Calculations on zinc-blende mercuric telluride with PBEsol yield a lattice constant a of 6.526 Å. When it is measured, a = 6.453 Å.

Calculations on Ga on the Al site (GaAl) in RuCuAl2 (P4/mmm) (1 of 16 replaced) with PBEsol yield a lattice constant a of 3.042 Å, a lattice constant c of 5.642 Å, a mean distance from the doped site to its 14 nearest neighbours of 2.748 Å and a change in volume per atom of 0.058 %.

With PBEsol, we obtain for β-MgPd3 (Pm-3m) a lattice constant a of 3.910 Å.

Calculations on Al4P3As (Cm) with r²SCAN yield a lattice constant a of 12.95 Å, a lattice constant b of 3.905 Å, a lattice constant c of 6.763 Å, a density of 2.720 g/cm³, a mean distance to the nearest neighbour of 2.377 Å and a β of the conventional cell of 100.0 °.

Calculations on a sheet of HfS2 with PBEsol yield a lattice constant a of 3.491 Å and a height between the outermost atoms of 3.130 Å.

Calculations on HfSSe (P2/m) with PBE+D3(BJ) yield a lattice constant a of 5.943 Å, a lattice constant b of 3.662 Å, a lattice constant c of 6.327 Å, a density of 6.985 g/cm³, a mean distance to the nearest neighbour of 2.585 Å and a β of the conventional cell of 91.16 °.

With rev-vdW-DF2, we obtain for Ta on the Mo site (TaMo) in ordered W0.5Mo0.5S0.5Te1.5 (P3m1) (1 of 4 replaced) a lattice constant a of 3.466 Å, a lattice constant c of 13.55 Å, a mean distance from the doped site to its 6 nearest neighbours of 2.628 Å and a change in volume per atom of 0.941 %.

With PBEsol, we obtain for ordered W0.25Mo0.75C (Imm2) a lattice constant a of 2.893 Å, a lattice constant b of 11.24 Å, a lattice constant c of 5.013 Å, a density of 10.59 g/cm³, a mean distance to the nearest neighbour of 2.181 Å and a shortest distance between two atoms of 2.178 Å.

Calculations on Ni on the Mn site (NiMn) in H2MnO2 (C2/m) (1 of 6 replaced) with rev-vdW-DF2 yield a lattice constant a of 5.689 Å, a lattice constant b of 3.279 Å, a lattice constant c of 4.603 Å, a mean distance from the doped site to its 6 nearest neighbours of 2.104 Å and a change in volume per atom of -2.193 %.

Calculations on Br on the Se site (BrSe) in pyrite-type zinc diselenide (1 of 16 replaced) with PBEsol yield a lattice constant a of 6.262 Å, a mean distance from the doped site to its 4 nearest neighbours of 2.719 Å and a change in volume per atom of 0.865 %.

With PBE, we obtain for Sb on the Sn site (SbSn) (next to 6 As) in ordered SnAs0.75P0.25 (Pm-3m) (1 of 16 replaced) a lattice constant a of 5.759 Å, a mean distance from the doped site to its 6 nearest neighbours of 2.880 Å and a change in volume per atom of 0.143 %.

With PBE, we obtain for S on the N site (SN) (site 2 of 2) in Hf5C2N3 (C2/m) (1 of 9 replaced) a lattice constant a of 5.686 Å, a lattice constant b of 3.281 Å, a lattice constant c of 13.53 Å, a mean distance from the doped site to its 6 nearest neighbours of 2.509 Å and a change in volume per atom of 3.116 %.

Calculations on Ta on the Ti site (TaTi) in Pb3ZrTi2O9 (Cmm2) (1 of 4 replaced) with PBE yield a lattice constant a of 5.684 Å, a lattice constant b of 17.06 Å, a lattice constant c of 4.345 Å, a mean distance from the doped site to its nearest neighbour of 1.862 Å and a change in volume per atom of -1.852 %.

With r²SCAN, we obtain for Ag5HgSn2 (Pm) a lattice constant a of 5.425 Å, a lattice constant b of 4.770 Å, a lattice constant c of 6.093 Å and a β of the conventional cell of 90.19 °.

With PBEsol, we obtain for a slab cut parallel to the (100) plane of Ag3Sn (~7 Å thick) a lattice constant a of 5.124 Å, a lattice constant b of 5.923 Å, a mean distance to the nearest neighbour of 2.910 Å and a height between the outermost atoms of 5.006 Å.

With r²SCAN, we obtain for Al on the Si site (AlSi) (site 4 of 6) in ordered Hf0.25Zr0.25Ti0.5Si2 (C2) (1 of 24 replaced) a lattice constant a of 3.612 Å, a lattice constant b of 14.16 Å, a lattice constant c of 7.225 Å, a mean distance from the doped site to its 8 nearest neighbours of 2.677 Å and a change in volume per atom of 0.354 %.